Computed values

Calculations on fcc Pd (-1.6% uniaxial strain along [111]) with rSCAN yield a D(E) averaged from about 0.2 eV below to about 0.2 eV above EF of 2.120 states/eV per atom, a Fermi velocity averaged over the Fermi surface of 2.973 10⁵ m/s, a Drude plasma energy ħω_p averaged over directions of 7.394 eV, a free-carrier plasma energy in the ab plane of 7.243 eV, an intraband plasma energy for polarisation parallel to the c axis of 7.687 eV and a product of resistivity and electron mean free path, averaged over directions of 4.348 10⁻¹⁶ Ω m². As measured, unstrained Pd (Fm-3m) has a plasma energy of 6.5 eV (crystalline, Drude range up to 0.16 eV, damping 0.16 eV, optical), a plasma energy of 6.5 eV (crystalline, Drude fit) and a plasma energy of 5.5 eV.
With DFT (r2SCAN), we obtain for rhodium antimonide (RhSb) (#194) (remark: without LO-TO splitting) a highest-frequency Γ mode without LO–TO splitting of 239 cm⁻¹.
With r2SCAN+rVV10, we obtain for intermetallic MgNb2Ni3 (#123) (+0.8% biaxial strain in the (001) plane) a calculated band gap of 0.00 eV.
With DFT (r2SCAN), we obtain for sodium magnesium mercury fluoride (Na2MgHgF6) (#146) (-0.5% uniaxial strain along [1-100]) a total energy per atom referenced to zero strain of 0.061 meV/atom and a tension-positive uniaxial stress of -0.291 GPa.
With HSE06+D3(BJ), we obtain for ZrPt2S3Se3 (#8) a calculated Eg (direct) of 1.278 eV and a harmonic mean of the directional hole effective masses of 0.523 m₀.
With optPBE-vdW, we obtain for copper mercury gallium sulfide (CuHg2GaS4) (#121) a formation energy per atom of -0.41 eV per atom.
With hybrid DFT (HSE06), we obtain for intermetallic Ti3RhAl3Sn2 (#189) a calculated band gap of 0.00 eV.
Calculations on intermetallic RuRh7 (#225) with PET-OMAD-S (machine-learned potential) yield a compression modulus of 282 GPa.
Calculations on strontium calcium arsenide (SrCa2As2) (#164) with AFQMC yield a cohesion energy of 3.536 eV per atom.
With DFT-PBEsol, we obtain for Ti2Cu3Ag (P-6m2) a calculated band gap of 0.00 eV.
With r2SCAN+rVV10, we obtain for indium telluride (InTe) (#12) a calculated band gap of 0.61 eV. As measured, InTe (tetragonal TlSe-type, I4/mcm) has a band gap of 0.4 eV (77 K, scanning tunnelling spectroscopy).
Calculations on intermetallic Zr2ZnIn (#47) with HISS yield a cell volume per atom of 20.2 Å^3/atom.